[HSE06+D3] Ta3N5 in Cmcm: lattice constant a = 3.848 Å, lattice constant b = 10.178 Å, lattice constant c = 10.202 Å [observed: a = 3.893, b = 10.264, c = 10.264 Å (diffraction, on the paper's own axes)]
[optB88-vdW] In₃Ru in No. 136: energy of formation = -0.12 eV per atom
[vdW-DF2] skutterudite RhSb₃: elastic constant C33 = 129 GPa, elastic constant C44 = 36.9 GPa, elastic constant C66 = 36.9 GPa
[r²SCAN0] rock salt LaTe: volume = 33.9 Å³ per atom [observed: volume = 33.22 Å³/atom (diffraction)]
[vdW-DF3-opt2] γ-AlLiO₂: volume = 10.5 Å³ per atom [observed: volume = 10.43 Å³/atom (345 K, diffraction)]
[PBE+D3] wulfenite (MoO₄Pb) (remark: D3 may have made this false; the highest of several in any direction): LO phonon at Γ = 870 cm⁻¹
[HSE06+D3] OsTe2 in Pa-3: lattice constant a = 6.317 Å [observed: a = 6.397 Å (pyrite)]
[an optimally tuned hybrid with spin-orbit coupling] 1T-S₂Zr, after r2SCAN+rVV10 structural relaxation: calculated band gap = 1.84 eV [observed: band gap = 1.68 eV (n-type)]